Simulation summary

PW91 gives Ti3Co3Ge2Si in P-62m, #189 (+1% biaxial strain in the (0001) plane) (remark: doubtful: the average over energy may be far from the value at the Fermi level itself, and can even change the other way) an average DOS within approximately ±0.2 eV of the Fermi level of 0.880 states/eV per atom.

PET-OMAD-S (machine-learned potential) predicts that ZnSiN2 in P3m1 (+1% uniaxial strain along [0001], other dimensions held) has a lowest zone-center optical phonon frequency (negative if imaginary) of 164.4 cm⁻¹.

MACE-MPA-0 (machine-learned potential) gives Cu2PBr in P-6m2 (remark: doubtful: it includes the strain energy of another functional's geometry) an E_f of 0.09 eV/atom.

MACE-MPA-0+D3(BJ) (machine-learned potential) gives Si3GeO8 in Cmmm, #65 a V/N of 8.3 A^3/atom.

MACE-MPA-0 (machine-learned potential) predicts that KAlTi2O6 in Amm2, #38 has a G_VRH of 34.43 GPa, an aggregate Young's modulus Y (VRH) of 89.77 GPa, a Hill-averaged Poisson ratio of 0.304, a polycrystalline longitudinal sound velocity of 6.917 km/s, an isotropic aggregate V_S of 3.673 km/s and a θ_D from the mean sound velocity of 477.4 K.

PBEsol predicts that CdHgS2 in P-4m2, #115 has a bulk modulus B_0 of 61 GPa.

PBE gives Hf2TiN3 in Immm, #71 (+0.8% biaxial strain in the (001) plane) a lattice parameter a of 3.183 angstrom, a cell parameter along the b axis of 4.489 angstrom, a c-axis length of 9.401 angstrom, a mass density of 11.05 g/cm^3, a mean NN distance of 2.223 angstrom and a shortest center-to-vertex distance in the Hf coordination polyhedron of 2.219 angstrom.

PBE+D3(BJ) gives Nb2SeTe3 in P3m1 a lowest zone-center optical phonon frequency (negative if imaginary) of 22.32 cm⁻¹.

PET-MAD-S 1.6+D3(BJ) (machine-learned potential) gives Ba2HfPbO6 in P4/mmm, #123 (+1% biaxial strain in the (001) plane) a lowest zone-center optical phonon frequency (negative if imaginary) of 76.93 cm⁻¹.

MACE-MPA-0 (machine-learned potential) predicts that Nb3CN2 in P-3m1, #164 (remark: without LO-TO splitting) has a maximum zone-center phonon frequency (no LO-TO splitting) of 544 cm⁻¹.

SevenNet-l3i5 (machine-learned potential) gives Li3NbTe3S in R3m, #160 an E_f of -0.80 eV/atom.

MACE-MPA-0 (machine-learned potential) gives SrAl2ZrO6 in P-3m1 a bulk modulus B_0 of 149 GPa.

r2SCAN gives InCu2Sb in P-6m2, #187 (remark: doubtful: it includes the strain energy of another functional's geometry) an E_f of -0.04 eV/atom.

r2SCAN predicts that Ta3Nb2C5 in C2/m has a shortest center-to-vertex distance in the C coordination polyhedron of 2.213 angstrom and a maximum first-shell bond length around carbon of 2.263 angstrom.

PBE+D3(BJ) gives Li8SnO6 in R-3, #148 (+2% biaxial strain in the (10-10) plane) (remark: doubtful) a hole effective mass (harmonic mean over directions) of 1.849 mₑ.

PBE predicts that Li2BiSbS4 in Pmma (at 0.5 GPa) has a V/N of 20.9 A^3/atom.

PBE gives Al2GaSbAs2 in Immm, #71 (at 2 GPa) an average DOS within approximately ±0.2 eV of the Fermi level of 0.386 states/eV per atom.

HSE06@PBE predicts that SiO2 in I-4m2, #119 (+1.5% biaxial strain in the (100) plane) has a calculated min. direct gap of 7.464 eV. Experimentally, unstrained SiO2 (P42/mnm) has an optical gap of 8.75 eV (single crystal, 290 K, optical absorption threshold).

LDA gives MgScGe2 in Amm2, #38 an average DOS within approximately ±0.2 eV of the Fermi level of 0.446 states/eV per atom and a mean magnitude of the group velocity on the Fermi surface of 4.281 10⁵ m/s.

PBEsol predicts that Sn7Si3 in Imm2 (-2% biaxial strain in the (001) plane) has a lattice parameter a of 3.735 angstrom, a cell parameter along the b axis of 5.577 angstrom, a c-axis length of 22.62 angstrom, a mass density of 6.451 g/cm^3, a mean NN distance of 2.740 angstrom and a shortest center-to-vertex distance in the Sn coordination polyhedron of 2.733 angstrom.

GLLB-SC predicts that LiInSeTe in I212121, #24 (+0.75% biaxial strain in the (001) plane) has a calculated min. direct gap of 2.620 eV.

WC predicts that gamma-TiCu (remark: doubtful: it includes the strain energy of another functional's geometry) has an E_f of -0.15 eV/atom. Experimentally, it has a formation enthalpy of -22.2 kJ/mol, or -0.115 eV/atom (powder, calorimetry).

PBE gives Fe2P-type BaI2 a V/N of 43.0 A^3/atom. In experiments on BaI2 (Pnma), the volume is 42.18 Å³/atom (diffraction).

revPBE predicts that Mn2PCl in P3m1 (no spin) has a calculated VBM–CBM gap of 0.00 eV.